ZnO (zinc oxide) (space group F-43m) / HSE06@PBE / calculated energy band gap 2.4 eV [lab value: band gap 3.27 eV (zinc blende)]
α-Sn (space group Fd-3m), +4.5% biaxial strain in the (001) plane / r²SCAN / calculated energy band gap 0.0 eV [lab value: unstrained Sn (α (gray tin), Fd-3m): band gap 0.0 eV (zero-gap)]
Zn2SeTe (space group P-4m2) / GW (G₀W₀@PBEsol) / calculated energy band gap 1.8 eV [lab value: ZnSe0.5Te0.5 (alloy, F-43m): band gap 2.3 eV]
3R-CuRhO2, biaxially strained by +1.6% in the (0001) plane, cell otherwise fixed / optB86b-vdW / calculated energy band gap 0.7 eV [lab value: unstrained CuRhO2 (3-layer polytype, R-3m): band gap 1.9 eV (powder, absorption edge in diffuse reflectance)]
InAl2PAs2 (space group P3m1), -2.25% uniaxial strain along [1-100], other dimensions held / HSE06@PBE / calculated energy band gap 1.3 eV
GaInN2 (space group P-4m2) / PBE+SOC / calculated energy band gap 0.3 eV [lab value: In0.5Ga0.5N (alloy, wurtzite, P63mc): band gap 1.75 eV (film, 295 K, optical absorption)]
MoP (space group P-6m2), at 16 GPa / r²SCAN / calculated energy band gap 0.0 eV [lab value: MoP (P-6m2) at ambient pressure: band gap 0 eV (a metal, no gap)]
SrGaSiH (space group P3m1), biaxially strained by +2% in the (0001) plane, cell otherwise fixed / GGA-PBE / calculated energy band gap 0.4 eV
In3AlP4 (indium aluminum phosphide) (space group P3m1), in the Ga3AlP4 lattice / HSE / calculated energy band gap 1.8 eV [lab value: In3AlP4 (alloy, P63mc): band gap 2.05 eV (nanostructure, 300 K, cathodoluminescence)]
AlB2-type ScB2 (space group P6/mmm) / TPSS / calculated energy band gap 0.0 eV [lab value: band gap 0 eV (a metal, no gap)]
zinc-blende CdTe, biaxial ε∥ = -0.5%, (110) plane / HSE / calculated energy band gap 1.3 eV [lab value: unstrained CdTe (F-43m): band gap 1.45 eV (bulk)]
RuAgCu2 (space group P3m1) / vdW-DF2 / calculated energy band gap 0.0 eV